{"compound": "cubic elemental iron", "space_group": "Fm-3m", "method": "PBEsol", "C12 [GPa]": 198.0, "C44 [GPa]": 262.4}
{"compound": "nickel", "method": "PBEsol", "C12 [GPa]": 182.4, "C44 [GPa]": 148.4, "highest spin moment of any atom [μB]": 0.653, "expt.": "C12 147.3 GPa (fcc), C44 125 GPa (single crystal, 300 K), ordered moment 0.6 μB (for Ni, reduced to saturation at 0 K)"}
{"compound": "face-centered cubic cobalt metal", "method": "PBE", "remark": "doubtful", "C12 [GPa]": 162.3, "expt.": "C12 160 GPa (298 K)"}
{"compound": "cubic manganese monotelluride", "space_group": "Fm-3m", "method": "PBE", "C12 [GPa]": 14.16, "C44 [GPa]": 22.20, "highest spin moment of any atom [μB]": 4.088, "ν_VRH": 0.221, "longitudinal wave velocity of the polycrystalline aggregate [km s⁻¹]": 3.523, "transverse wave speed cT in a polycrystalline solid [km s⁻¹]": 2.108, "expt.": "MnTe (NiAs type, P63/mmc): ordered moment 5 μB (for Mn); MnTe (hexagonal, P63/mmc): longitudinal speed of sound 3.32 km/s (306 K, in 40 kOe magnetic field), transverse speed of sound 1.73 km/s (321 K, in 40 kOe magnetic field)"}